First-principles data

ordered SnS1.5Se0.5 in P3m1 by rev-vdW-DF2 => theoretical energy gap 0.47 eV
ordered MoSe1.5Te0.5 in P3m1, +0.75% biaxial strain parallel to (0001) by PBE+D3(BJ) => theoretical energy gap 0.56 eV; vs expt.: MoSe1.5Te0.5 (alloy, P63/mmc): optical gap = 1.42 eV (1 layer, photoluminescence peak)
Mg4SSeTe2 in Pm by PBE0@PBE => theoretical energy gap 3.00 eV
YTaO4 in P-4m2, at 4 GPa by GW (G0W0@LDA) (remark: doubtful: the step to a band edge, which was taken from another method's bands, may not hold here) => theoretical energy gap 3.96 eV; vs expt.: YTaO4 (phase not stated): optical gap = 5.1 eV (undoped, absorption and luminescence spectra)
CaMgS2 in R-3m, lattice parameters set to SrMgS2 values by revPBE => theoretical energy gap 2.98 eV
Pb2ZrTaO6 in Fm-3m, lattice parameters set to Pb2TaTiO6 values by PBEsol => theoretical energy gap 0.00 eV
hafnium orthosilicate (HfSiO4) in Cmmm, lattice parameters set to HfGeO4 values by HSE06@PBE => theoretical energy gap 3.65 eV; vs expt.: unstrained HfSiO4 (amorphous): band gap = 6.0 eV
CLLC (Cs2LiLaCl6) in I4/mmm by PBE => theoretical energy gap 4.57 eV
Cs4Au6S5 in P31m, +4.5% biaxial strain in the (0001) plane by r2SCAN => theoretical energy gap 2.52 eV
lithium cobalt phosphate (LiCoPO4) in Pnma, uniaxial strain ∥ [010]: +3%, transverse dimensions constant by LDA => theoretical energy gap 0.00 eV; vs expt.: unstrained LiCoPO4 (Pnma): optical gap = 4.6 eV (powder, main absorption edge in diffuse reflectance)
lithium antimonide (Li3Sb) in Fm-3m by PBE0 => theoretical energy gap 1.69 eV; vs expt.: band gap = 1.25 eV (β)
ordered Co2Si0.5Ge0.5 in P-6m2 by PBE => theoretical energy gap 0.00 eV
CsCdI2Br in Fmmm by PBE+SOC => theoretical energy gap 0.96 eV
Cd4ZnHgSe2Te4 in P3m1 by PBEsol => theoretical energy gap 0.00 eV
Hf2ZrTiN4 in P2/m, +2% biaxial strain in (100), no Poisson relaxation by SCAN => theoretical energy gap 0.00 eV
Na2TiO3 in C2/c, uniaxial strain ∥ [001]: +1%, transverse dimensions constant by LDA => theoretical energy gap 3.33 eV
HfMoO5 in Pmn21, P = 4 GPa by PBE => theoretical energy gap 0.62 eV
ordered ZnS0.75Se0.25 in P3m1 by GW (G0W0@PBE) => theoretical energy gap 2.78 eV
ThFe2 in Fd-3m, FM ordering by LDA => theoretical energy gap 0.00 eV
MoCrS2Se2 in P3m1, +2.4% biaxial strain parallel to (0001) by LDA (VWN) => theoretical energy gap 0.00 eV
SrPbTi2O6 in P4/mmm by LAK => theoretical energy gap 2.41 eV; vs expt.: Pb0.5Sr0.5TiO3 (alloy): optical gap = 3.55 eV (film)
AgGa3 in Cmmm by PBEsol => theoretical energy gap 0.00 eV
MgCdS2 in P3m1, on the lattice of MgCdSe2 by RPBE => theoretical energy gap 1.64 eV
La2O3 in P6/mmm, started as P-62m by GW (G0W0@PBE) => theoretical energy gap 2.60 eV; vs expt.: La2O3 (hexagonal, P-3m1): band gap = 5.8 eV
ordered RuGe0.25Si0.75 in R3 by WC => theoretical energy gap 0.17 eV
alpha-quartz beryllium fluoride by HSE06@PBE => theoretical energy gap 10.45 eV
HgZnS2 in P63mc by HSE06 => theoretical energy gap 1.14 eV
Cd3ZnS3Se in R3m, +1.6% biaxial strain in the (10-10) plane by PBEsol+D3 => theoretical energy gap 1.12 eV
Cu3In2AlO6 in C2/m, ε_[100] = -1%, uniaxial by PBEsol => theoretical energy gap 0.68 eV
gallium trifluoride (GaF3) in R-3c by HSE06@PBE => theoretical energy gap 7.33 eV; vs expt.: band gap = 9.8 eV
cubic disodium tungstate, +2.4% biaxial strain in (001), no Poisson relaxation by PBEsol => theoretical energy gap 4.77 eV
TiWAl6 in C2/m by optB88-vdW => theoretical energy gap 0.00 eV